Calculated properties

Compound & Symmetry & Method & Volume per atom [Å³ per atom] & measured \\
\hline
SbNOF8 & P1 & DFT-r2SCAN & 13.6 & - \\
Pt1 Sc1 Te1 & P4/nmm & r²SCAN+rVV10 & 21.4 & - \\
Ba5 O4 & Immm & r²SCAN+rVV10 & 24.0 & - \\
Cu1 Pd5 Zn3 & I4mm & DFT-r2SCAN & 13.9 & - \\
CaY4As4Te & I4/m & DFT-r2SCAN & 26.1 & - \\
TiVC2 & R-3m & DFT-PBEsol & 9.3 & - \\
BN & P63/mmc & DFT-HSE06 & 10.9 & BN (F-43m): volume = 5.91 Å³/atom (diffraction) \\
Fe1 Na1 O4 P1 & P2_1/c & r²SCAN+U & 14.2 & Fe1 Na1 O4 P1 (Pnma): volume = 11.12 Å³/atom (diffraction) \\